First-principles data

PBE+U gives the lithium cobalt iron fluoride Li2CoFeF7 (space group Imma) a ΔEf of -2.71 eV per atom. Buckingham (force field) predicts that anatase titanium(IV) oxide (space group I41/amd) has a V/N of 11.3 Å3/atom. Measurements on it find a volume of 11.36 Å³/atom (diffraction). GGA-PBEsol gives Co6Pd (space group P-3m1) (-1.5% biaxial strain in the (0001) plane) (remark: doubtful) a net spin moment of 1.41 μB/atom. DFT-LDA predicts that Al3P2As (space group P3m1) has a bulk modulus B of 85 GPa. GGA-PBEsol predicts that the sodium calcium lutetium selenide Na3CaLuSe4 (space group P-43m) has a low-frequency dielectric constant of 7.5. GGA-PBE gives CoSbO4 (space group I-4m2) (remark: doubtful) a net spin moment of 0.17 μB/atom. revPBE predicts that a sheet of tungsten(IV) selenide (WSe2) has an electron affinity of 3.51 eV. GGA-PBEsol gives the tantalum tungsten nitride TaWN2 (space group Pmm2) (+1% biaxial strain in the (010) plane, other dimensions held) (remark: without LO-TO splitting) an ω_max(Γ) of 583 cm^-1. PET-OMAD-S (machine-learned potential) predicts that Cs4HgCdTe2 (space group R-3m) (+2% biaxial strain in the (0001) plane) has a V/N of 43.9 Å3/atom. GGA-PBE predicts that a sheet of Si4Ge2As3P3 has a lattice parameter a of 3.654 Å, a cell length b of 21.27 Å, a mean distance to the closest neighbouring atom of 2.343 Å and a thickness d from the bottommost to the topmost atom of 4.856 Å. r²SCAN gives the lanthanum titanium nickel oxide La2TiNiO6 (space group P4/mmm) (remark: doubtful) a net spin moment of 0.19 μB/atom. GGA-PBE gives BaCaTiNbO6 (space group P4mm) (at 5 GPa) a V/N of 12.7 Å3/atom. GGA-PBEsol gives NiCu5 (space group C2/m) (-2.25% biaxial strain in the (001) plane) a lattice parameter a of 4.241 Å, a cell length b of 7.358 Å, a c lattice constant of 4.382 Å, a D_calc of 9.630 g/cm^3, a mean distance to the closest neighbouring atom of 2.445 Å and a shortest bond length from Ni to its first coordination sphere of 2.450 Å. GFN1-xTB (tight binding) predicts that Ga4PAs3 (space group Amm2) (-3% biaxial strain in the (001) plane) (remark: without LO-TO splitting) has an ω_max(Γ) of 308 cm^-1. HSE gives CsPbBr2Cl (space group P4/mmm) (+2% biaxial strain in the (110) plane) a calculated Eg of 1.97 eV. In the lab, unstrained CsPbBr2Cl (phase not stated) shows a band gap of 2.57 eV (polycrystal). GGA-PBE predicts that the Ta-Cr compound Ta6Cr7 (space group R-3m) (on the lattice of W6Cr7) has a calculated Eg of 0.00 eV. DFT-LDA predicts that half-Heusler ZrCoBi has a directionally averaged hole effective mass (harmonic mean) of 1.159 m_0. GGA-PBE gives ZnSnO3 (space group Cm) a calculated Eg of 0.00 eV. Experiment gives ZnSnO3 (phase not stated) a band gap of 3.5 eV (1e+20 carriers per cm³). AM05 gives the manganese cobalt nitride Mn5Co3N2 (space group Pmm2) (+1.2% shear strain between [010] and [100]) (remark: doubtful) a net spin moment of 0.75 μB/atom. PET-MAD-S 1.6+D3(BJ) (machine-learned potential) gives BiSb3S2Te4 (space group Cm) a bulk modulus B of 32 GPa. PBE+U predicts that Cd2CoGeO5 (space group P21) has a ΔEf of -1.62 eV per atom. HSE06@PBE predicts that monoclinic hafnium dioxide (space group P21/c) (-2% biaxial strain in the (001) plane) has a calculated Eg of 5.99 eV. When unstrained HfO2 (monoclinic, P21/c) is measured, the band gap is 6.0 eV (approximate). rev-vdW-DF2 gives PbMnTiO4 (space group I4mm) (remark: doubtful) an electronic density of states near the Fermi level (within about 0.2 eV) of 0.207 states/eV per atom and a spin polarization around the Fermi energy of -92.07 %. r²SCAN gives V8CP (space group P4/mmm) (at 6 GPa) an electronic density of states near the Fermi level (within about 0.2 eV) of 1.091 states/eV per atom. GGA-PBE predicts that cubic perovskite strontium titanium oxide has a calculated minimum direct energy gap of 2.246 eV. In experiments on it, the smallest direct gap is 3.74 eV (photoelectrolysis quantum efficiency). optB86b-vdW gives the vanadium telluride V2Te3 (space group R-3) (+2% biaxial strain in the (0001) plane, other dimensions held) an electronic density of states near the Fermi level (within about 0.2 eV) of 1.032 states/eV per atom, a spin polarization around the Fermi energy of 93.27 % and a largest atomic spin magnetic moment of 2.074 μ_B. r²SCAN predicts that magnesium orthogermanate (Mg2GeO4) (space group P-3m1) (remark: doubtful) has a directionally averaged hole effective mass (harmonic mean) of 9.117 m_0. GGA-PBEsol predicts that the lead germanide PbGe7 (space group P3m1) has a ΔEf of 0.12 eV per atom. HSE06@PBE gives a sheet of indium gallium selenide InGaSe2 (+1.6% uniaxial strain along a shortest lattice vector) (remark: doubtful) an electron affinity of 3.93 eV. rev-vdW-DF2 predicts that Pt3TeSe5 (space group P31m) (-1.5% uniaxial strain along [11-20]) has an electronic density of states near the Fermi level (within about 0.2 eV) of 0.295 states/eV per atom, an E(ε) − E(0) of 1.779 meV/atom and a uniaxial tensile stress (negative in compression) of -1.731 GPa. GGA-PBE gives Nb2CN (space group R-3m) (-1.5% biaxial strain in the (10-10) plane) an electronic density of states near the Fermi level (within about 0.2 eV) of 0.318 states/eV per atom and a mean Fermi speed of 7.294 10⁵ m/s. GGA-PBEsol gives NbW3Ge2Si6 (space group Cm) an electronic density of states near the Fermi level (within about 0.4 eV) of 0.245 states/eV per atom.